First-principles data

BiCo<sub>2</sub>LiO<sub>4</sub> [P4/nmm, #129] | PBE+U | lattice parameter a: 6.965 Å | cell parameter along the c axis: 4.436 Å
HfSSe [P-3m1], at 2 GPa | PBE+D3(BJ) | lattice parameter a: 3.625 Å | cell parameter along the c axis: 11.49 Å | density ρ: 7.353 g/cm^3 | nearest-neighbor distance averaged over all atoms: 2.593 Å | d<sub>min</sub>(S–first shell): 2.541 Å | maximum distance from S to its first-shell neighbors: 2.541 Å [experimental value: HfSSe (CdI2 type, P-3m1) at ambient pressure: a = 3.694 Å]
Ni<sub>2</sub>Te<sub>3</sub>O<sub>9</sub> [P6<sub>3</sub>/m, #176] | PBE+U | lattice parameter a: 8.258 Å | cell parameter along the c axis: 7.605 Å
CrHoB<sub>4</sub> [Pbam, #55] | GGA-PBE | lattice parameter a: 5.920 Å | lattice parameter b: 11.44 Å | cell parameter along the c axis: 3.429 Å
Bi4Ti3O12 [C2/m], at 4 GPa | GGA-PBE | lattice parameter a: 5.471 Å | lattice parameter b: 5.397 Å | cell parameter along the c axis: 16.61 Å | density ρ: 8.006 g/cm^3 | nearest-neighbor distance averaged over all atoms: 1.999 Å | d<sub>min</sub>(O–first shell): 1.774 Å [experimental value: Bi4Ti3O12 (orthorhombic, Aea2) at ambient pressure: density 7.85 g/cm³]
LuYN2 [P-6m2], at 5 GPa | GGA-PBEsol | lattice parameter a: 3.889 Å | cell parameter along the c axis: 4.745 Å | density ρ: 7.800 g/cm^3 | nearest-neighbor distance averaged over all atoms: 2.245 Å
VNb<sub>2</sub>Ti<sub>3</sub>N<sub>6</sub> [Amm2, #38] | r²SCAN | lattice parameter a: 5.280 Å | lattice parameter b: 2.923 Å | cell parameter along the c axis: 15.17 Å | density ρ: 6.586 g/cm^3 | nearest-neighbor distance averaged over all atoms: 2.122 Å | d<sub>min</sub>(V–first shell): 2.096 Å
Ni<sub>3</sub>CoFe<sub>2</sub>Mn<sub>2</sub> [P4mm, #99], at 10 GPa | GGA-PBEsol | lattice parameter a: 2.392 Å | cell parameter along the c axis: 14.03 Å | density ρ: 9.445 g/cm^3 | nearest-neighbor distance averaged over all atoms: 2.385 Å | d<sub>min</sub>(Ni–first shell): 2.392 Å | maximum distance from Ni to its first-shell neighbors: 2.464 Å
Te2Se7 [P1], at 2 GPa | GGA-PBEsol | lattice parameter a: 6.611 Å | lattice parameter b: 6.640 Å | cell parameter along the c axis: 6.674 Å | density ρ: 6.171 g/cm^3 | nearest-neighbor distance averaged over all atoms: 2.529 Å | d<sub>min</sub>(Se–first shell): 2.488 Å
L12 Ni<sub>3</sub>Ge, at 4 GPa | GGA-PBEsol | lattice parameter a: 3.505 Å | density ρ: 9.590 g/cm^3 | nearest-neighbor distance averaged over all atoms: 2.479 Å | d<sub>min</sub>(Ni–first shell): 2.479 Å | maximum distance from Ni to its first-shell neighbors: 2.479 Å | ΔV/V<sub>0</sub>: -1.747 % [experimental value: Ni3Ge (ordered Cu3Au type, Pm-3m) at ambient pressure: a = 3.57 Å]
PtSnHfSe<sub>6</sub> [P3m1, #156], +1% uniaxial strain along [1-100] | PBE+D3(BJ) | lattice parameter a: 3.791 Å | cell parameter along the c axis: 17.03 Å | density ρ: 7.613 g/cm^3 | nearest-neighbor distance averaged over all atoms: 2.638 Å | d<sub>min</sub>(Se–first shell): 2.524 Å | maximum distance from Se to its first-shell neighbors: 2.725 Å
ordered Hf<sub>0.2</sub>Zr<sub>0.8</sub>N [R-3m, #166], -2% biaxial strain in the (0001) plane | GGA-PBE | lattice parameter a: 3.177 Å | cell parameter along the c axis: 40.40 Å | density ρ: 8.656 g/cm^3 | nearest-neighbor distance averaged over all atoms: 2.263 Å | d<sub>min</sub>(Zr–first shell): 2.271 Å | maximum distance from Zr to its first-shell neighbors: 2.312 Å
InCdScO<sub>4</sub> [Imma, #74], -3% uniaxial strain along [100] | GGA-PBE | lattice parameter a: 6.279 Å | lattice parameter b: 6.556 Å | cell parameter along the c axis: 9.399 Å | density ρ: 5.771 g/cm^3 | nearest-neighbor distance averaged over all atoms: 2.160 Å | d<sub>min</sub>(In–first shell): 2.193 Å
Ga<sub>2</sub>InPAs<sub>2</sub> [P3m1, #156], -2.4% uniaxial strain along [1-100] | GGA-PBE | lattice parameter a: 4.042 Å | cell parameter along the c axis: 10.16 Å | density ρ: 4.948 g/cm^3 | nearest-neighbor distance averaged over all atoms: 2.461 Å | d<sub>min</sub>(P–first shell): 2.391 Å | maximum distance from P to its first-shell neighbors: 2.473 Å
W<sub>2</sub>GaCuO<sub>8</sub> [P2, #3], -1% uniaxial strain along [100] | GGA-PBE | lattice parameter a: 4.622 Å | lattice parameter b: 5.748 Å | cell parameter along the c axis: 5.005 Å | density ρ: 7.857 g/cm^3 | nearest-neighbor distance averaged over all atoms: 1.902 Å | d<sub>min</sub>(O–first shell): 1.826 Å
MoZr<sub>3</sub>Hf<sub>2</sub>N<sub>6</sub> [Cm, #8], -0.75% biaxial strain in the (100) plane | GGA-PBE | lattice parameter a: 12.33 Å | lattice parameter b: 3.098 Å | cell parameter along the c axis: 7.663 Å | density ρ: 9.751 g/cm^3 | nearest-neighbor distance averaged over all atoms: 2.232 Å | d<sub>min</sub>(Hf–first shell): 2.227 Å
ZrFePdSi2 [I-4m2] | GGA-PBE | lattice parameter a: 3.859 Å | cell parameter along the c axis: 9.967 Å | density ρ: 6.927 g/cm^3 | nearest-neighbor distance averaged over all atoms: 2.461 Å
ordered Sn<sub>0.6</sub>Si<sub>0.4</sub> [Cm, #8], -2% biaxial strain in the (001) plane | r²SCAN | lattice parameter a: 13.98 Å | lattice parameter b: 4.240 Å | cell parameter along the c axis: 10.59 Å | density ρ: 4.931 g/cm^3 | nearest-neighbor distance averaged over all atoms: 2.511 Å | d<sub>min</sub>(Sn–first shell): 2.550 Å
NiCoCsF<sub>6</sub> [Imma, #74] | PBE+U | lattice parameter a: 7.353 Å | lattice parameter b: 7.396 Å | cell parameter along the c axis: 10.36 Å
VAlAg<sub>4</sub>O<sub>6</sub> [F222, #22], +1% uniaxial strain along [010] | GGA-PBE | lattice parameter a: 7.841 Å | lattice parameter b: 8.306 Å | cell parameter along the c axis: 18.43 Å | density ρ: 6.698 g/cm^3 | nearest-neighbor distance averaged over all atoms: 1.987 Å | d<sub>min</sub>(V–first shell): 1.843 Å
Pt<sub>2</sub>SnSe<sub>6</sub> [P-3m1, #164], -1.6% uniaxial strain along [1-100] | PBE+D3(BJ) | lattice parameter a: 3.756 Å | cell parameter along the c axis: 15.73 Å | density ρ: 8.402 g/cm^3 | nearest-neighbor distance averaged over all atoms: 2.581 Å | d<sub>min</sub>(Pt–first shell): 2.513 Å | maximum distance from Pt to its first-shell neighbors: 2.535 Å
SnF4 [I4/mmm], +1.6% biaxial strain in the (001) plane | r2SCAN+D3(BJ) | lattice parameter a: 4.137 Å | density ρ: 4.912 g/cm^3 | nearest-neighbor distance averaged over all atoms: 1.965 Å | maximum distance from F to its first-shell neighbors: 2.069 Å [experimental value: unstrained SnF4 (tetragonal, I4/mmm): a = 4.05, c = 7.93 Å, density 4.78 g/cm³ (298 K)]
ordered Mg<sub>0.5</sub>Zn<sub>0.5</sub>S<sub>0.5</sub>Se<sub>0.5</sub> [P3m1, #156], +1.5% biaxial strain in the (0001) plane | GGA-PBE | lattice parameter a: 4.093 Å | cell parameter along the c axis: 6.572 Å | density ρ: 3.494 g/cm^3 | nearest-neighbor distance averaged over all atoms: 2.468 Å | d<sub>min</sub>(Se–first shell): 2.481 Å | maximum distance from Se to its first-shell neighbors: 2.543 Å
NbW2Ta [P2/m], -2.4% biaxial strain in the (001) plane | r²SCAN | lattice parameter a: 2.738 Å | lattice parameter b: 4.445 Å | cell parameter along the c axis: 5.500 Å | density ρ: 16.09 g/cm^3 | nearest-neighbor distance averaged over all atoms: 2.738 Å | d<sub>min</sub>(W–first shell): 2.738 Å
InB7P8 [Pmm2] | r2SCAN+D3(BJ) | lattice parameter a: 3.262 Å | lattice parameter b: 7.194 Å | cell parameter along the c axis: 11.69 Å | density ρ: 2.652 g/cm^3 | nearest-neighbor distance averaged over all atoms: 1.878 Å | d<sub>min</sub>(B–first shell): 1.772 Å
NbTaO<sub>5</sub> [P2<sub>1</sub>/m, #11], at 8 GPa | GGA-PBEsol | lattice parameter a: 3.855 Å | lattice parameter b: 3.782 Å | cell parameter along the c axis: 12.78 Å | density ρ: 6.304 g/cm^3 | nearest-neighbor distance averaged over all atoms: 1.872 Å | d<sub>min</sub>(Nb–first shell): 1.794 Å
ordered W<sub>0.25</sub>Mo<sub>0.75</sub>N [P-6m2, #187] | GGA-PBEsol | lattice parameter a: 2.837 Å | cell parameter along the c axis: 11.35 Å | density ρ: 11.08 g/cm^3 | nearest-neighbor distance averaged over all atoms: 2.144 Å | d<sub>min</sub>(Mo–first shell): 2.138 Å | maximum distance from Mo to its first-shell neighbors: 2.226 Å
Al<sub>3</sub>TiC<sub>3</sub> [P6<sub>3</sub>/mmc, #194], -1% biaxial strain in the (0001) plane | GGA-PBE | lattice parameter a: 3.277 Å | cell parameter along the c axis: 16.43 Å | density ρ: 3.582 g/cm^3 | nearest-neighbor distance averaged over all atoms: 2.028 Å | d<sub>min</sub>(Al–first shell): 1.892 Å | maximum distance from Al to its first-shell neighbors: 2.038 Å
epsilon-silver vanadium oxide, +1.5% uniaxial strain along [001] | GGA-PBE | lattice parameter a: 15.62 Å | lattice parameter b: 3.543 Å | cell parameter along the c axis: 9.717 Å | density ρ: 4.620 g/cm^3 | nearest-neighbor distance averaged over all atoms: 1.795 Å | d<sub>min</sub>(Ag–first shell): 2.330 Å [experimental value: Ag2V4O11 (C2/m): a = 15.48, b = 3.582, c = 9.537 Å (on the paper's own axes)]
GeSiN<sub>2</sub>O [Cm, #8], -1% uniaxial strain along [100] | GGA-PBE | lattice parameter a: 5.616 Å | lattice parameter b: 9.193 Å | cell parameter along the c axis: 5.037 Å | density ρ: 3.697 g/cm^3 | nearest-neighbor distance averaged over all atoms: 1.720 Å | d<sub>min</sub>(O–first shell): 1.645 Å
ReMoS<sub>3</sub>Te [P3m1, #156] | PBE+D3(BJ) | lattice parameter a: 3.288 Å | cell parameter along the c axis: 12.21 Å | density ρ: 7.345 g/cm^3 | nearest-neighbor distance averaged over all atoms: 2.451 Å
Sn<sub>3</sub>MoS<sub>8</sub> [R-3m, #166], +2.4% biaxial strain in the (0001) plane | r²SCAN | lattice parameter a: 7.575 Å | cell parameter along the c axis: 17.50 Å | density ρ: 4.058 g/cm^3 | nearest-neighbor distance averaged over all atoms: 2.506 Å | d<sub>min</sub>(Sn–first shell): 2.601 Å | maximum distance from Sn to its first-shell neighbors: 2.628 Å